MnNbO₇Sc₂ (space group Cm, monoclinic)
functional: r2SCAN
computed energy gap: 1.9 eV

Ti4NiAl (space group I422)
functional: r²SCAN+rVV10
volume: 16 Å³ per atom

Br₃CsK₂ (space group Immm, orthorhombic)
functional: LDA (VWN)
computed energy gap: 3.9 eV

Ca₂MgSe₃Te₃Y₃ (space group Cm, monoclinic)
functional: LDA
remark: doubtful: it includes the strain energy of another functional's geometry
mixing energy relative to CaYTeSe and MgYTeSe in the R3m structure: 8.396 meV per atom

Hf₂RuZn (space group P4/mmm, tetragonal)
functional: PET-OMat-S (machine-learned potential)
remark: without LO-TO splitting
highest optical phonon frequency at Γ: 171 cm⁻¹

FeTi₄Zn (space group P4/mmm, tetragonal)
functional: PBEsol
volume: 15 Å³ per atom

In₄LuS₈Sc (space group C2/m, monoclinic), -2% (010) biaxial strain
functional: HISS
density of states N(E) averaged over approximately EF ± 0.4 eV: 0.323 states/eV per atom
elastic strain energy: 4.540 meV per atom
average in-plane stress (σxx + σyy)/2 (tensile > 0): -1.517 GPa

CCdScY₂ (space group P4/mmm, tetragonal)
functional: LDA
density of states N(E) averaged over approximately EF ± 0.2 eV: 0.861 states/eV per atom

Ni₂V (space group Cmcm, orthorhombic)
functional: PBEsol
computed energy gap: 0.0 eV

ordered Mg₀.₂₅Zn₀.₇₅O (space group R3̄m, rhombohedral)
functional: HSE06
computed minimum direct band gap: 3.409 eV
measured: Mg0.25Zn0.75O (alloy, wurtzite, P63mc): band gap = 3.8 eV (film, 300 K, optical absorption)

ordered Mg₀.₈Zn₀.₂Se (space group R3m, rhombohedral)
functional: r2SCAN
minimum optical phonon frequency ω_min at the Γ point (imaginary modes negative): 34.21 cm⁻¹
isotropic average of the lattice thermal conductivity tensor at 300 K: 13.86 W/m·K
lattice thermal conductivity perpendicular to the c axis at 300 K: 15.55 W/m·K
average κL at 300 K (isotopically pure): 14.87 W/m·K

Zn4S3Te (space group Amm2)
functional: r2SCAN
minimum optical phonon frequency ω_min at the Γ point (imaginary modes negative): 51.84 cm⁻¹